Simulation summary

We ran GGA-PBE on the (10-10) surface of PbSi5C6 (P31m) (film thickness 4.8 Å) and found that its ionization potential is 5.40 eV.
We ran HSEsol on the (010) surface of hafnium titanate (P21/m) (film thickness 5.5 Å) (remark: doubtful: the cell's symmetry or starting geometry may have kept it from a lower structure) and found that its ionization potential is 8.51 eV.
We ran HSE06 hybrid DFT on the (11-20) surface of Al5P3As2 (R3m) (film thickness 4.0 Å) and found that its ionization potential is 6.37 eV.
When an ultrathin sheet of HfZrSnSe6 (P312) (2 monolayers) is calculated with optB88-vdW, the ionization potential is 5.93 eV.
When the (100) surface of Sr2Ca2Bi2O (Imm2) (film thickness 4.8 Å) is calculated with r2SCAN meta-GGA, the ionization potential is 2.65 eV.
We ran r2SCAN meta-GGA on a sheet of CdGeBrCl5 (remark: doubtful) and found that its ionization potential is 7.76 eV.
When a sheet of WS2 (P63/mmc) (1 layer) is calculated with HSE06@PBE, the ionization potential is 5.86 eV. In the lab, WS2 (R3m) shows an ionisation energy of 5.74 eV (film, 1 layer).
We ran PBE+D3(BJ) on the (0001) surface of ilmenite-type zinc metastannate (R-3) (film thickness 9.5 Å) and found that its ionization potential is 7.04 eV.
When the (11-20) surface of ilmenite cadmium metastannate (film thickness 5.5 Å) is calculated with r2SCAN meta-GGA, the ionization potential is 6.87 eV.
When a sheet of InGaSeTe (R3m) (1 layer) is calculated with HSE06@PBE (remark: doubtful), the ionization potential is 5.24 eV.
We ran HSE06 hybrid DFT on a tantalum substitutional on molybdenum in a sheet of molybdenum(IV) sulfide (1 out of 12) and found that its ionization potential is 6.26 eV.
When the (110) surface of boron nitride (F-43m) (film thickness 5.1 Å) is calculated with revTPSS, the ionization potential is 6.56 eV.